Computed values

| crystal | symmetry | case | functional | volume per atom [Å³/atom] | experimental value |
|---|---|---|---|---|---|
| Ti3S4F | P2_1/c | - | r2SCAN+rVV10 | 16.9 | - |
| Ca2W2O7 | I41/a | - | r2SCAN+U | 12.7 | - |
| N-melilite (Y2Si3O3N4) | - | - | r²SCAN | 11.8 | - |
| Ag2Ge2RuS5 | P1 | - | r2SCAN+rVV10 | 19.6 | - |
| Ru4B | P63/mmc | - | r²SCAN | 12.2 | - |
| Ga3CrTe6 | P-1 | - | r2SCAN+rVV10 | 30.6 | - |
| Ca3MnC | Pmmm | - | r²SCAN | 28.0 | - |
| scandium thiophosphate (ScPS4) | P-1 | no spin | r2SCAN+rVV10 | 23.0 | - |
| WSeF2 | P31m | - | r2SCAN+U+rVV10 | 17.9 | - |
| Y2ZrN2S2 | P2_1/m | - | r2SCAN+rVV10 | 18.2 | - |
| Ti2RuO6 | P2_1/c | - | r2SCAN+U | 10.5 | - |
| V2Ni | I4/mmm | - | r²SCAN | 12.6 | - |
| Cu3AlP2 | Pmm2 | - | r2SCAN+rVV10 | 15.3 | - |
| rock-salt lanthanum phosphide | - | no spin | r²SCAN | 28.0 | LaP (Fm-3m): volume = 27.34 Å³/atom (diffraction) |
| YNbPd2Se5 | Amm2 | - | r2SCAN+rVV10 | 22.3 | - |
| CaNbO3 | R3c | - | r²SCAN | 12.4 | - |
| Ag2InAs | Pmm2 | - | r2SCAN+rVV10 | 22.9 | - |
| Pd13As2 | P-1 | - | r²SCAN | 15.2 | - |
| NiPd6Sb | P4/nmm | - | r²SCAN | 15.1 | - |
| HfZr3C2 | R3m | - | r²SCAN | 17.1 | - |
| W2MoN6 | P-62m | - | r²SCAN | 9.5 | - |
| Ta4C3 | R-3m | - | r²SCAN | 12.3 | - |
| Pd2Te3 | P6_3/mmc | no spin | r2SCAN+rVV10 | 23.1 | - |
| CrZn3P4 | P1 | - | r2SCAN+rVV10 | 16.2 | - |
| Ti2Ru2Si | P-3m1 | - | r²SCAN | 13.9 | - |
| NiWSiO6 | P2 | - | r2SCAN+U | 11.8 | - |
| Mn2SnSiO6 | P-1 | - | r2SCAN+U+rVV10 | 11.9 | - |
| MgSnAsP | I2_12_12_1 | - | r2SCAN+rVV10 | 26.0 | - |
| magnesium metasilicate (MgSiO3) | Fmmm | - | r²SCAN | 15.9 | MgSiO3 (Pbca): volume = 10.42 Å³/atom (diffraction) |
| InThMo2N5 | P3 | - | r²SCAN | 13.2 | - |
| AlSn2Se5F | C2/m | - | r2SCAN+rVV10 | 23.7 | - |
| AgMnFeO4 | P2/m | - | r2SCAN+U | 13.1 | - |